As2BaCl8 (space group C2/m) by MN15 -> computed lowest direct bandgap 5.639 eV
awaruite (FeNi3), biaxially strained by +4.5% in the (111) plane, cell otherwise fixed by rMS-RPBEl -> net magnetic moment μ 1.32 Bohr magnetons per atom [experimental value: unstrained FeNi3 (Pm-3m): saturation moment per atom 1.183 μB (magnetic induction)]
C2H8FN4O4P (space group Cc), at 3 GPa by r2SCAN+D3(BJ)-ATM -> computed lowest direct bandgap 5.498 eV
ordered Cd0.75Zn0.25Te (space group C2/m) by DFT-r2SCAN -> lattice parameter a 14.15 angstrom, b-axis lattice constant 4.284 angstrom, cell parameter along the c axis 7.447 angstrom, mass density 6.852 g/cm³, average nearest-neighbour interatomic distance 2.821 angstrom, conventional unit cell angle β 101.4 deg
FeMo3 (space group Pm-3n) by HISS (remark: without LO-TO splitting) -> highest Γ-point phonon frequency 284 1/cm
In3Na (space group Pm-3m) by DFT-r2SCAN -> Poisson's ratio (Voigt–Reuss–Hill average) 0.285, longitudinal sound velocity v_l (polycrystalline) 3.089 km/s, isotropic aggregate V_S 1.694 km/s, Debye temperature from elastic constants 192.1 K
NaBe2Zn2P3 (space group R-3m), R-3m order with 100% unlike pairs by PBE0-1/3 (remark: doubtful: it includes the strain energy of another functional's geometry) -> relative energy taking the R-3m atomic ordering with 67% unlike-species pairs as zero -22.49 meV per atom
Co5Ir (space group P4/mmm) by DFT-PBEsol -> DOS within ~0.2 eV of E_F 1.302 states/eV per atom, spin polarization around the Fermi energy -39.68 %, maximum spin magnetic moment on a single atom 1.661 Bohr magnetons
hcp Ru (space group P63/mmc), +1.6% biaxial strain in the (0001) plane by DFT (LDA) -> DOS within ~0.2 eV of E_F 0.774 states/eV per atom, Fermi-surface average of v_F 6.982 10⁵ m/s, strain-induced change in total energy 14.64 meV per atom, mean in-plane stress (negative in compression) 10.88 GPa
Pb2SSe3Sn2 (space group P3m1) by MACE-MPA-0 (machine-learned potential) -> min. optical phonon freq. at Γ (imag. as negative) 23.79 1/cm
CaMnRuSi2 (space group I-4m2), all spins aligned parallel by HISS -> net magnetic moment μ 0.61 Bohr magnetons per atom
Ge2HfSe2Te2 (space group C2/m) by rev-vdW-DF2 -> mass density 6.190 g/cm³, average nearest-neighbour interatomic distance 2.650 angstrom, lattice parameter a 12.85 angstrom, b-axis lattice constant 3.814 angstrom, cell parameter along the c axis 9.257 angstrom, conventional unit cell angle β 119.4 deg